DFT results

| formula | space group | case | method | volume [Å³/atom] | lab value |
|---|---|---|---|---|---|
| HNaS | P21/m, #11 | - | GGA-PBEsol | 17 | - |
| Ca4Pt | P2/m, #10 | - | HSE | 38 | - |
| CuSr2Zn | R3m, #160 | uniaxial strain ε = +3.6% along [11-20] | GGA-PBEsol | 32 | - |
| Ta | Im-3m | +2.4% uniaxial strain along [111] | r2SCAN+SOC | 18 | unstrained Ta (Im-3m): volume 18.06 Å³/atom (diffraction) |
| Al2GaInSb4 | Cm, #8 | - | DFT-LDA | 30 | - |
| AsP3 | R3, #146 | - | PET-OMAD-S (machine-learned potential) | 19 | - |
| F6S | Im-3m, #229 | under 8 GPa pressure | HSE06+D3 | 11 | F6S (C2/m) at ambient pressure: volume 12.64 Å³/atom (diffraction) |
| As4SbSc5 | Immm, #71 | - | vdW-DF3-opt1 | 21 | - |
| AgCs2Sb | Cmcm, #63 | - | r²SCAN | 43 | - |
| AlAsO4 | Cmcm, #63 | - | r²SCAN | 10 | AlAsO4 (P3121): volume 13.61 Å³/atom (173 K, diffraction) |
| Ba4H4AtCl3 | I4mm | - | PET-MAD-S 1.6 (machine-learned potential) | 26 | - |
| RhPt | P4/nmm | - | r²SCAN | 15 | - |
| BaCuLa2 | P4mm, #99 | - | WC | 32 | - |
| BCNa | P63/mmc, #194 | - | r²SCAN | 9 | - |
| GaIn3Te4 | Cmcm, #63 | - | SevenNet-0 (machine-learned potential) | 33 | - |
| K2NiF4-type O4Sr2Ti | - | - | GGA-PBEsol | 13 | volume 13.58 Å³/atom (diffraction) |
| Tl2GeS | I-42d | - | GGA-PBEsol | 30 | - |
| WMo2O8 | P-3m1 | +3% biaxial strain in the (0001) plane | rVV10 | 15 | - |
| S8Ti3Zr | R-3m, #166 | under 1.5 GPa pressure | r2SCAN+rVV10 | 20 | - |
| Br3ISr2 | P-4m2, #115 | - | MACE-MPA-0 (machine-learned potential) | 37 | - |
| Ag3AsSe4 | P-43m, #215 | -2.4% equibiaxial strain in (111) | BLYP | 29 | - |
| Ag3Mg4RbSb4 | I4mm, #107 | - | GGA-PBEsol | 30 | - |
| SrTiF5 | C2/c | - | GGA-PBEsol | 16 | - |
| NiZrF6 | Fm-3m | -0.75% biaxial strain in the (001) plane | PET-OMat-S (machine-learned potential) | 16 | - |